Computed values

MgCu2SiTe4 (R-3m, no. 166) by r2SCAN+rVV10 -> net magnetic moment 0.0 μB per atom
Y3O3TeCl (P4mm, no. 99) by r2SCAN+rVV10 (remark: the magnetic order is undecided) -> net magnetic moment 0.0 μB per atom
Fe6Co7Ni10Si7O40 (Cm, no. 8) by r2SCAN, with HSE06's ε∞ -> largest longitudinal piezoelectric voltage coefficient 7.1 mV m/N, largest coupling of a longitudinal thickness vibration 0.1 %, largest coupling of a shear thickness vibration 0.1 %, largest harvesting figure e31,f²/ε 0.1 GPa
SnAg2Sc (Fm-3m, no. 225) by r²SCAN -> formation energy -0.3 eV per atom
Hf2CoLaN4 (C2/m, no. 12) by r²SCAN (remark: the magnetic order is undecided) -> net magnetic moment 0.0 μB per atom
InAlB2O6 (R32, no. 155) by r²SCAN -> formation energy -2.6 eV per atom
Cr2CoCuTe6 (P3m1, no. 156) by r2SCAN+rVV10 -> formation energy -0.3 eV per atom
B3O3N (Cm, no. 8) by diffusion Monte Carlo on cohesion (with LDA's fixed nodes) -> cohesive energy by diffusion Monte Carlo 6.68 eV per atom
Bi2CaSiO6 (Cmc2_1, no. 36) by r²SCAN -> net magnetic moment 0.0 μB per atom
V2AgO5 (Pnma, no. 62) by r2SCAN+U (remark: the magnetic order is undecided) -> largest atomic moment 0.63 μB, magnetisation 0.11 T, lead of parallel spins over the best other order -1 meV per magnetic atom
Zn11Ga2O14 (R3m), no spin by r2SCAN+U -> formation energy -1.8 eV per atom
MoNi2O6 (P-1, no. 2) by r2SCAN+U -> volume 14 Å³ per atom
Ru2B3 (P63/mmc) by r²SCAN -> bulk modulus 316 GPa
V4O5F7 (P1, no. 1) by r2SCAN+U -> bulk modulus 34 GPa
IrCa3O5 (C2/c, no. 15) by r²SCAN -> formation energy -2.4 eV per atom
TbHfTaN4 (Pbca) by r²SCAN -> formation energy -1.7 eV per atom
CrB2 (R-3m, no. 166) by r²SCAN -> volume 8 Å³ per atom [experiment: CrB2 (P6/mmm): volume 7.82 Å³/atom (diffraction)]
NiAs-type MgTe (P63/mmc) by r2SCAN+rVV10 -> formation energy -1.0 eV per atom [experiment: MgTe (P63mc): formation enthalpy -208 kJ/mol (powder, tabulated experimental enthalpy)]
GeSi2Se6 (P-4n2) by r2SCAN+rVV10 -> net magnetic moment 0.0 μB per atom
Pb2Mo2O(P2O7)2 (P-1) by derived from the RPA on the spins' coupling (on r2SCAN+U's orbitals) -> lead of the best antiparallel order over parallel spins by the RPA 139 meV per magnetic atom
WNiBe (Pnma), (010) surface, no spin by r²SCAN -> work function 4.6 eV
SmRb3Sb2 (Ibam, no. 72), NM calculation by r2SCAN+rVV10 -> volume 47 Å³ per atom
CuPt-type Ga2SbAs by r2SCAN+rVV10 -> formation energy -0.3 eV per atom
MgSn5N4 (P-3m1) by r2SCAN+rVV10 -> formation energy -0.1 eV per atom